Simulation summary

Compound	Symmetry	System	expt.	Functional	Remark	Calculated least direct gap [eV]
antifluorite disodium telluride	-	-	-	r2SCANh	-	3.13
delta-Er2S3	P21/m	-	band gap = 2.58 eV (monoclinic, single crystal)	HSE06+D3	4f levels left out	2.18
ferberite (iron(II) tungstate)	P2/c	on the r2SCAN+U structure	-	LC-ωPBE	-	7.97
monoclinic Ba₂V₂Te₂O₁₁	P2₁/m	-	-	rVV10	-	3.12
MgAl2O4 spinel	Fd-3m	-	-	r2SCAN0	-	8.65
NiO	Fm-3m	on the r2SCAN+U structure	NiO (R-3m): band gap = 4.0 eV (powder, O K-edge x-ray emission and absorption)	G0W0@r2SCAN+U	-	4.85
matlockite-type bismuthyl iodide	-	on the r2SCAN+rVV10 structure	smallest direct gap = 1.94 eV (298 K, optical absorption)	G0W0@PBE	-	2.85
half-Heusler titanium nickel stannide	F-43m	-	-	HSE06, corrected for spin-orbit coupling	-	1.48
wolframite-type manganese(II) tungstate	-	on the r2SCAN+U structure	-	LC-ωPBE	-	8.74
orthorhombic Ba₂GdInSe₅	Cmc2₁	-	band gap = 2.24 eV (diffuse reflectance)	r2SCANh	-	2.17
triclinic Tl₄Ta₂S₁₁	P-1	-	-	PBE0	-	3.11
NbFeSb	F-43m	-	-	HSE06, corrected for spin-orbit coupling	-	2.15
monoclinic dithallium tritelluride	Cc	-	Tl2Te3 (C2/c): band gap = 0.7 eV	PBE0	-	1.86
antifluorite dimagnesium germanide	-	on the r2SCAN structure	smallest direct gap = 1.64 eV (antifluorite, E0 transition at k = 0, tentative assignment, electroreflectance)	QSGW	-	1.97
hexagonal disodium peroxide	P-62m	-	-	PBEsol	-	2.30
orthorhombic Cs₂Sb	Pnma	-	-	LAK	-	0.51